DFT results

Crystal  Symmetry  Case  Method  Remark  Result  expt.
Mo₂Hf₃C₂N₃  No. 160  at 5 GPa  BEEF-vdW  -  density of electronic states g(E) within roughly 0.2 eV on either side of the Fermi level 0.389 states/eV per atom  -
CoGdC₂  No. 9  -  GGA-PBEsol  -  crystallographic density D_x 8.346 g/cc; avg. NN distance r_NN 1.817 angstrom; cell length a 5.178 angstrom; unit-cell edge length b 5.182 angstrom; cell parameter along the c axis 7.250 angstrom; angle β between the conventional lattice vectors a and c 100.7 °  -
Hf2GaC  R3m  -  PET-OMAD-S (machine-learned potential)  -  formation enthalpy -0.79 eV/atom  -
ReRa₂NaO₆  No. 225  -  DSH  -  calculated E_g^dir 4.236 eV  -
TaLiO₃  No. 167  -  GGA-PBEsol  -  crystallographic density D_x 7.392 g/cc; avg. NN distance r_NN 1.971 angstrom; cell length a 5.183 angstrom; cell parameter along the c axis 13.66 angstrom; ⟨d⟩ from the Ta site to its 6 NNs 1.981 angstrom  a = 5.22, c = 13.763 Å (trigonal); TaLiO3 (trigonal, R3c): density = 7.45 g/cm³ (single crystal, 298 K)
Co₂C  No. 162  -  MS0  doubtful: it includes the strain energy of another functional's geometry  formation enthalpy 0.38 eV/atom  Co2C (orthorhombic, Pnnm): formation enthalpy = 4 kcal/mol (298 K)
CrCdSi₄O₁₀  No. 130  on the lattice of MgCrSi4O10  GGA-PBEsol  -  maximum local spin moment 3.041 μB  -
HgSnAs2  Fdd2  -  r²SCAN  -  calculated VBM–CBM gap 0.00 eV  -
C12H4Cl4S4  P21/c  at 2 GPa  rVV10  doubtful  electron effective mass 5.50 mₑ  -
TlF  No. 63  -  r2SCAN+rVV10  -  calculated E_g^dir 2.307 eV  -
Ni₂CoIr₅  No. 139  -  DFT-LDA  -  magnetic moment per atom 0.32 Bohr magnetons per atom  -
RhPdAs  P4/nmm  -  DFT-LDA  -  density of electronic states g(E) within roughly 0.2 eV on either side of the Fermi level 0.143 states/eV per atom  -
Nb₄AgCu₃O₁₂  No. 1  at 7.5 GPa  r²SCAN  -  electron effective mass 0.98 mₑ  -
ZrSrTeO₆  No. 149  at 9 GPa  TPSS  -  average volume per atom 13.9 Å³/atom  -
PbY₂C  No. 194  -  HSE  -  formation enthalpy -0.66 eV/atom  -
Al₃NiPt₂  No. 72  -  SevenNet-l3i5 (machine-learned potential)  -  average volume per atom 17.1 Å³/atom  -
MnVRh10  Imm2  -  OFR2  not the ground state  density of electronic states g(E) within roughly 0.4 eV on either side of the Fermi level 1.232 states/eV per atom; spin polarisation in the vicinity of the Fermi level 9.84 %; maximum local spin moment 3.097 μB  -
Pt₅La₂Si₂  No. 123  -  SevenNet-0 (machine-learned potential)  -  G_VRH 27.35 GPa; Hill Young's modulus E_H 76.76 GPa; elastic stiffness coefficient c11 157.2 GPa; elastic stiffness coefficient c12 103.1 GPa; elastic stiffness coefficient c13 124.8 GPa; elastic stiffness coefficient c33 192.0 GPa  -
NiCo₆Ge₄  No. 156  -  r²SCAN  -  density of electronic states g(E) within roughly 0.4 eV on either side of the Fermi level 0.711 states/eV per atom; spin polarisation in the vicinity of the Fermi level -42.08 %; maximum local spin moment 1.987 μB  -
Ge₂N₂O  No. 44  +2% biaxial strain in the (100) plane  DFT-LDA  -  average volume per atom 13.8 Å³/atom  unstrained Ge2N2O (Cmc21): volume = 13.68 Å³/atom (diffraction)
SnZnRb₂Te₄  No. 121  -  DFT-LDA  -  calculated VBM–CBM gap 0.75 eV  -
Sc₄CSb₂  No. 139  -  GGA-PBEsol  -  min. optical phonon freq. at Γ (imag. as negative) 90.12 cm^-1  -
VMo2  P-3m1  -  WC  -  average volume per atom 14.7 Å³/atom  -
Ni₂CoSi₃  No. 123  -  RPA@r2SCAN  -  formation enthalpy -0.17 eV/atom  -